First-principles data

According to PBEsol, CdZn2S2Se (I-4m2) (+2% uniaxial strain along [100]) (remark: doubtful) has an orientationally averaged electronic relative permittivity εr,∞ of 6.707 and an isotropically averaged refractive index n(λ → ∞) of 2.590.
According to PBEsol, trigonal PbMgSSe (P3m1) (in the MgCdSSe lattice) (remark: doubtful) has an orientationally averaged electronic relative permittivity εr,∞ of 7.369.
At the LDA level, cubic KF (Fm-3m) shows an orientationally averaged electronic relative permittivity εr,∞ of 2.097, an isotropically averaged refractive index n(λ → ∞) of 1.448 and an extraordinary minus ordinary refractive index of 0.000. Experiment gives KF (Fm-3m) an electronic permittivity of 1.86 and a refractive index of 1.35 (cubic, at 589 nm).
According to PBE+D3(BJ), hexagonal SnO2 (P63mc) ((0001) biaxial strain, ε∥ = +4.5%, ε⊥ = 0) (remark: doubtful) has an orientationally averaged electronic relative permittivity εr,∞ of 4.786. As measured, unstrained SnO2 (P42/mnm) has an electronic permittivity of 4.05 (average over crystal directions).
At the PBE level, orthorhombic AuCsSe (Cmcm) shows an orientationally averaged electronic relative permittivity εr,∞ of 4.311 and an isotropically averaged refractive index n(λ → ∞) of 2.076.
At the PBE level, CsCl-type CsI (Pm-3m) shows an orientationally averaged electronic relative permittivity εr,∞ of 3.204. When it is measured, the electronic permittivity is 3.02 (290 K).
According to r²SCAN, trigonal ZrSiC2 (P3m1) ((0001)-plane biaxial strain: -0.8%) (remark: doubtful) has an orientationally averaged electronic relative permittivity εr,∞ of 12.96 and an isotropically averaged refractive index n(λ → ∞) of 3.600.
At the PBE level, rhombohedral ordered Na0.5Li0.5TaS3 (R3) (remark: doubtful) shows an orientationally averaged electronic relative permittivity εr,∞ of 12.59 and an isotropically averaged refractive index n(λ → ∞) of 3.548.